Li4InTaO6 (C2, No. 5) by r2SCAN + spin-orbit coupling => r2SCAN-calculated gap including spin-orbit effects 4.50 eV
Cs2LiP (Cmcm, No. 63) by r2SCAN + spin-orbit coupling => r2SCAN-calculated gap including spin-orbit effects 1.60 eV
CsTlAg2F6 (R3, No. 146) by r2SCAN + spin-orbit coupling => r2SCAN-calculated gap including spin-orbit effects 1.04 eV
C4H14CdCl2N2O5S (P21, No. 4) by r2SCAN + spin-orbit coupling => r2SCAN-calculated gap including spin-orbit effects 5.08 eV
TaO2 (I41/a) by r2SCAN + spin-orbit coupling => r2SCAN-calculated gap including spin-orbit effects 0.39 eV; vs lab value: TaO2 (P42/mnm): band gap = 0.3 eV (film, spectroscopic ellipsometry)
CaP (P-62m, No. 189) by r2SCAN + spin-orbit coupling => r2SCAN-calculated gap including spin-orbit effects 0.59 eV
LaS2Br2 (C2/m, No. 12) by r2SCAN + spin-orbit coupling => r2SCAN-calculated gap including spin-orbit effects 1.70 eV
C18H8F2S2 (P21/c) by r2SCAN + spin-orbit coupling => r2SCAN-calculated gap including spin-orbit effects 2.55 eV
NaCuThTe3 (Cmcm, No. 63) by r2SCAN + spin-orbit coupling => r2SCAN-calculated gap including spin-orbit effects 1.12 eV
Ca2Te3O8 (P-1, No. 2) by r2SCAN + spin-orbit coupling => r2SCAN-calculated gap including spin-orbit effects 3.54 eV
Ca3Ag2Si4O14 (C2/c, No. 15) by r2SCAN + spin-orbit coupling => r2SCAN-calculated gap including spin-orbit effects 1.26 eV
Rb4PoO (Cmcm, No. 63) by r2SCAN + spin-orbit coupling => r2SCAN-calculated gap including spin-orbit effects 1.14 eV
Ge2Ta2O8(SO4) (Cc, No. 9) by r2SCAN + spin-orbit coupling => r2SCAN-calculated gap including spin-orbit effects 4.58 eV
RbNa3Li12Si4O16 (I4/m, No. 87) by r2SCAN + spin-orbit coupling => r2SCAN-calculated gap including spin-orbit effects 5.59 eV
CuAlZrS4 (Imma) by r2SCAN + spin-orbit coupling => r2SCAN-calculated gap including spin-orbit effects 0.20 eV
C18H20Au2N8 (P-1, No. 2) by r2SCAN + spin-orbit coupling => r2SCAN-calculated gap including spin-orbit effects 2.97 eV
CsNaAgAs (P21/m, No. 11) by r2SCAN + spin-orbit coupling => r2SCAN-calculated gap including spin-orbit effects 1.08 eV
CaAg2HgBr6 (R3, No. 146) by r2SCAN + spin-orbit coupling => r2SCAN-calculated gap including spin-orbit effects 1.38 eV
Sr3Lu2O5Br2 (I4/mmm, No. 139) by r2SCAN + spin-orbit coupling => r2SCAN-calculated gap including spin-orbit effects 3.56 eV
C9H11Cl3N2O3 (P-1, No. 2) by r2SCAN + spin-orbit coupling => r2SCAN-calculated gap including spin-orbit effects 3.82 eV
PtGaTaO6 (P42nm, No. 102) by r2SCAN + spin-orbit coupling => r2SCAN-calculated gap including spin-orbit effects 1.55 eV
C13H19NO5 (P21, No. 4) by r2SCAN + spin-orbit coupling => r2SCAN-calculated gap including spin-orbit effects 4.68 eV
C13H16AgClN2 (P-1, No. 2) by r2SCAN + spin-orbit coupling => r2SCAN-calculated gap including spin-orbit effects 3.64 eV
Y2InSbO7 (Imma, No. 74) by r2SCAN + spin-orbit coupling => r2SCAN-calculated gap including spin-orbit effects 3.09 eV; vs lab value: Y2InSbO7 (pyrochlore, Fd-3m): optical gap = 2.62 eV